FePd8 (I4/mmm), (411) surface
functional: DFT-r2SCAN
surface energy: 1.73 J/m²

Co3RuGa4 (Pmmm)
functional: DFT-r2SCAN
density: 9.46 g/cm³
energy above competing phases: 28 meV/atom
cohesive energy: 4.21 eV/atom
states at Fermi level: 0.25 per eV per atom

Y3Sc5O12 (Ia-3d)
functional: DFT-r2SCAN
bulk modulus: 146 GPa

In2Te2Se (Cc)
functional: r²SCAN+rVV10
shear modulus: 13 GPa
Young's modulus: 32 GPa

Rb7Na4LiCe4F24 (P1)
functional: r²SCAN+U
remark: the magnetic order is undecided
magnetic moment: 0.10 μB per atom

cubic BaZrO3
functional: DFT-r2SCAN
volume: 14.9 Å³ per atom
measured: volume 14.73 Å³/atom (diffraction)

HfMoC2 (R3m), temperature: 1600
functional: PET-MAD
difference between the largest and the smallest expansion along the cell's axes, from 300 K to 1600 K, in dynamics under a universal potential: 0.5 10⁻⁶/K

MgZn4S5 (P3m1)
functional: DFT-r2SCAN
magnetic moment: 0.00 μB per atom

Cu2MgO3 (Pmmn)
functional: r²SCAN+U
density: 5.57 g/cm³
energy above competing phases: 19 meV/atom

SrZnBi2 (I4/mmm), (107) surface
functional: DFT-PBEsol
surface energy: 0.53 J/m²

double perovskite Sr2NiUO6
functional: r²SCAN+U+rVV10
remark: the magnetic order is undecided
largest atomic moment: 1.69 μB
magnetisation: 0.00 T
lead of parallel spins over the best other order: 0.0 meV per magnetic atom

Mg2HgS3 (Fdd2)
functional: r²SCANh
volume: 23.6 Å³ per atom

Sc2In4O9 (P-3c1)
functional: DFT-PBEsol
shear modulus: 67 GPa
Young's modulus: 178 GPa

LaGaOSe2 (Pca21)
functional: DD-r²SCANH with spin-orbit coupling
excess of the least direct gap over the band gap by DD-r2SCANH: 0.00 eV

BaSr2In6O12 (P-6)
functional: the study of doping limits (r²SCAN, against HSE06's band edges)
n-type doping limit below the conduction-band bottom: 1.00 eV
p-type doping limit above the valence-band top: 1.58 eV

Pt5Cu6 (P1)
functional: DFT-r2SCAN
magnetic moment: 0.00 μB per atom

TlSb (C2/m)
functional: r²SCAN+rVV10
formation energy: 0.01 eV per atom

V5Si (Cmmm), (100) facet
functional: DFT-r2SCAN
surface energy: 2.53 J/m²

LaIr2Ge2 (P4/nmm)
functional: DFT-r2SCAN
shear modulus: 58 GPa
Young's modulus: 154 GPa

Ho3Fe5O12 (Ia-3d)
functional: r²SCAN+U
bulk modulus: 171 GPa

LuTiTaO6 (P21/c), (031) surface
functional: DFT-r2SCAN
surface energy: 1.33 J/m²

Ag3NSeO3 (R3c)
functional: DFT-r2SCAN
density: 6.46 g/cm³
energy above competing phases: 327 meV/atom
cohesive energy: 3.15 eV/atom

Nb2MoB2 (P4/mbm), (301) facet
functional: DFT-r2SCAN
work function: 4.12 eV

Sc2Te3 (Fddd)
functional: DFT-r2SCAN
magnetic moment: 0.00 μB per atom